DFT results

compound	symmetry	system	measured	theory	result
BaCu2Te2	P-3m1	-	-	BEEF-vdW	mean atomic volume 28.5 Å³/atom
tetragonal HfCo₂Si₂	I4/mmm, tetragonal	-	-	GGA-PBEsol	wavenumber of the lowest-lying optical phonon at the Brillouin zone centre (negative if imaginary) 142.6 cm^-1
monoclinic La₆As₂PSb₃	C2/m, monoclinic	-	-	DFT-LDA	computed band gap 0.00 eV
trigonal Al₄Cu₂AgIr	P3m1, trigonal	-	-	PET-OMat-S (machine-learned potential)	bulk modulus B0 121 GPa
orthorhombic CdPb₃SSe₃	Imm2, orthorhombic	-1% equibiaxial strain in (001)	-	rVV10	E_strain 2.280 meV/atom; ⟨σ∥⟩ (tension positive) -1.326 GPa
Pd4AuSn	C2/m	-	-	r²SCAN	wavenumber of the lowest-lying optical phonon at the Brillouin zone centre (negative if imaginary) 93.62 cm^-1
Zr2Pt2GaP	I-42d	-	-	r²SCAN	mean atomic volume 19.2 Å³/atom
SrCd2P2	P-3m1	-	-	GGA-PBEsol	mean atomic volume 23.2 Å³/atom
tetragonal Ni₃V₂	I4/mmm, tetragonal	-	-	PET-OMat-S (machine-learned potential)	bulk modulus B0 194 GPa
rhombohedral magnesium selenide (MgSe)	R3m, rhombohedral	uniaxial ε_[1-100] = +1.6%, ε⊥ = 0	-	GGA-PBEsol	E_strain 1.388 meV/atom; uniaxial normal stress (compression negative) 1.106 GPa
tetragonal PtSr₂H₄	I4/mmm, tetragonal	-	-	BEEF-vdW	elastic stiffness c13 19.46 GPa; elastic stiffness c33 78.50 GPa; elastic stiffness c44 14.67 GPa; Poisson's ratio (Voigt–Reuss–Hill average) 0.264; longitudinal wave speed cL in a polycrystal 3.391 km s⁻¹; aggregate shear-wave velocity VS 1.921 km s⁻¹
monoclinic PdIr₂La₂	C2/m, monoclinic	-	-	r²SCAN	a-axis length 9.606 angstrom; unit cell dimension b 5.608 angstrom; cell length c 4.639 angstrom; ρ_calc 11.67 g/cc; average distance from each atom to its closest neighbor 2.777 angstrom; average distance between Pd and its 4 nearest neighbours 2.743 angstrom
TiHfSSe3	P3m1	-	-	LDA (VWN)	electronic DOS in a window of about ±0.2 eV centered on the Fermi energy 0.180 states/eV per atom
Sc4As3Se	Pm-3m	-	-	optB86b-vdW	formation enthalpy -1.53 eV per atom
orthorhombic PtCuMoTa	Pmmm, orthorhombic	-	-	HSE	electronic DOS in a window of about ±0.2 eV centered on the Fermi energy 0.608 states/eV per atom; average vF 5.171 10⁵ m/s
orthorhombic CdAg₂SiS₄	Pmn2₁, orthorhombic	-	band gap = 2.56 eV (powder, diffuse reflectance)	HSE	computed band gap 2.21 eV